First-principles data

compound & symmetry & system & experimental value & theory & remark & result \\
\hline
monoclinic ordered Zr$_{0.4}$Ti$_{0.6}$N & C2/m, No. 12 & (001) surface plane, 14.6 Å thick film & - & PBEsol & - & work function Φ 2.3 eV \\
LiPdAgIn & F-43m & - & - & PBEsol & - & lowest ω$_{opt}$(Γ) (< 0 if imaginary) 121.7 cm^-1 \\
c-BP & - & (110) surface plane, 19.2 Å thick film & - & PBEsol & - & specific surface energy 2.2 J m⁻² \\
Hf$_{2}$SnS$_{5}$O & - & free-standing 2D crystal & - & PBEsol & - & harmonic mean of the directional hole effective masses 0.332 mₑ; mixing energy relative to isostructural Hf$_{2}$SnS$_{6}$ and Hf$_{2}$SnO$_{6}$ sheets 42.70 meV/atom \\
ZnO & F-43m & neutral Zn vacancy, 32-atom cell & - & LDA & doubtful: the moment doesn't fit the electron count, so bands are partly filled on this k-mesh & total spin magnetic moment of the cell 1.725 μB; largest atomic spin magnetic moment 0.245 μB \\
orthorhombic RhGe & Pnma, No. 62 & - & volume = 15.01 Å³/atom (diffraction) & PET-MAD-S 1.6 (machine-learned potential) & - & average volume per atom 15 A^3/atom \\
trigonal VNbN$_{2}$ & P3m1, No. 156 & - & - & PBE & - & mean density of states in a window of roughly ±0.2 eV centred on E$_{F}$ 0.556 states/eV per atom; mean Fermi velocity ⟨v$_{F}$⟩ 2.642 10⁵ m/s \\
MnFePdNi & Pmm2 & - & - & PET-OMat-S (machine-learned potential) & without LO-TO splitting & highest Γ-point phonon frequency 249 cm^-1 \\
monoclinic ordered In$_{0.5}$Al$_{0.5}$P$_{0.5}$As$_{0.5}$ & Cc, No. 9 & neutral vacant arsenic site ($\mathrm{Va_{As}}$), 32-atom host supercell, chemical potentials taken from the elemental phases & - & AM05 & doubtful: it includes the strain energy of another functional's geometry & E$_{f}$ 3.1 eV \\
chalcopyrite CdGeAs$_{2}$ & - & (110) surface plane, 8.4 Å thick film & - & r2SCAN & - & E$_{vac}$ − E$_{VBM}$ 5.2 eV \\
rhombohedral ordered Cd$_{0.5}$Zn$_{0.5}$Se & R3m, No. 160 & (11$\bar{2}$0) surface plane, 6.2 Å thick film & bulk Cd0.5Zn0.5Se (alloy, F-43m): band gap = 2.1 eV (experimental value quoted from Adachi's 2009 compilation) & PBEsol & - & calculated energy gap 1.7 eV \\
alpha-BiNbO$_{4}$ & - & lead on the bismuth site ($\mathrm{Pb_{Bi}}$), 1 out of 8 & - & PBEsol & - & length of lattice vector a 5.703 Å; b 11.62 Å; c-axis lattice parameter 5.000 Å; mean dopant–neighbour distance over the 4 closest atoms 2.292 Å; ΔV$_{atom}$/V$_{atom}$ 0.011 % \\
HfNbCN & R3m & neutral Nb vacancy, 28-atom cell & - & LDA & - & mean density of states in a window of roughly ±0.4 eV centred on E$_{F}$ 0.261 states/eV per atom \\
hexagonal Hf$_{3}$Rh$_{3}$SiGe$_{2}$ & P$\bar{6}$, No. 174 & - & - & LDA & doubtful: it includes the strain energy of another functional's geometry & ΔE$_{f}$ -1.0 eV per atom \\
SnGe3Si2N8 & Pm & Ga substituting for Si (site 1 of 2), 1 in 4 & - & PBE & doubtful & calculated largest gap near E$_{F}$ 2.133 eV \\
α-AuTi3 & Pm-3m & (111) surface, 11.6 Å film & - & PBEsol & - & mean density of states in a window of roughly ±0.2 eV centred on E$_{F}$ 1.575 states/eV per atom \\
tetragonal LiTiO$_{2}$ & I4$_{1}$/amd, No. 141 & (100) surface plane, 4.1 Å thick film & - & PBE & - & specific surface energy 0.8 J m⁻² \\
GeSc2Te4 & I-4m2 & (100) surface, 5.9 Å film & - & PET-OMAD-S (machine-learned potential) & - & specific surface energy 0.2 J m⁻² \\
orthorhombic Ru$_{2}$Pt & Immm, No. 71 & - & - & PBE & - & average volume per atom 14 A^3/atom \\
rhombohedral CdPTe$_{3}$ & R$\bar{3}$, No. 148 & free-standing 2D crystal, 2 layers thick & - & HSE06@PBE & - & E$_{vac}$ − E$_{VBM}$ 5.4 eV \\
ZnSnBr6 & R3 & sheet, 1 layer & - & PBE+D3(BJ) & - & cleavage energy E$_{cl}$ 0.2 J m⁻² \\
α-MgH$_{2}$ & - & (001) surface plane, 9.0 Å thick film & - & rev-vdW-DF2 & doubtful: it includes the strain energy of another functional's geometry & specific surface energy 0.8 J m⁻² \\
monoclinic TiGeSi & C2/c, No. 15 & - & - & LDA & doubtful: it includes the strain energy of another functional's geometry & ΔE$_{f}$ -0.6 eV per atom \\
TiNbC2 & R-3m & - & - & PBE & - & mean density of states in a window of roughly ±0.4 eV centred on E$_{F}$ 0.315 states/eV per atom \\
Ba2FeNbO6 & P4/mmm & neutral O vacancy (next to 1 Fe and 1 Nb), 30-atom cell & - & r2SCAN & not the ground state & mean density of states in a window of roughly ±0.4 eV centred on E$_{F}$ 0.175 states/eV per atom; spin polarisation near the Fermi level -48.94 %; total spin magnetic moment of the cell 12.59 μB; largest atomic spin magnetic moment 3.654 μB \\
orthorhombic MnP & Pnma, No. 62 & (100) surface plane, 5.2 Å thick film & - & PBEsol & - & work function Φ 4.9 eV \\
SnSi2O6 & C222 & - & - & rigid-ion Morse (force field) & - & average volume per atom 17 A^3/atom \\
WSiO4 & I41md & (110) surface, 6.5 Å film & - & PBEsol & - & conduction band minimum below the vacuum level 4.5 eV \\
SnGeTi2O8 & Pmmm & - & - & MACE-MPA-0 (machine-learned potential) & - & average volume per atom 11 A^3/atom \\
cubic Cs$_{2}$GeI$_{6}$ & Fm$\bar{3}$m, No. 225 & (111) surface plane, 19.6 Å thick film & - & PBEsol & - & work function Φ 5.5 eV \\
monoclinic ordered Ba$_{0.5}$Sr$_{0.5}$PbS$_{2}$O$_{8}$ & Pm, No. 6 & - & - & PBE & - & electron band mass 1.17 mₑ \\
trigonal GeSi$_{2}$ & P3m1, No. 156 & neutral vacant germanium site ($\mathrm{Va_{Ge}}$) (next to 4 Ge), 36 atoms per supercell & - & r2SCAN & doubtful: the moment doesn't fit the electron count, so bands are partly filled on this k-mesh & total spin magnetic moment of the cell 0.767 μB; largest atomic spin magnetic moment 0.168 μB \\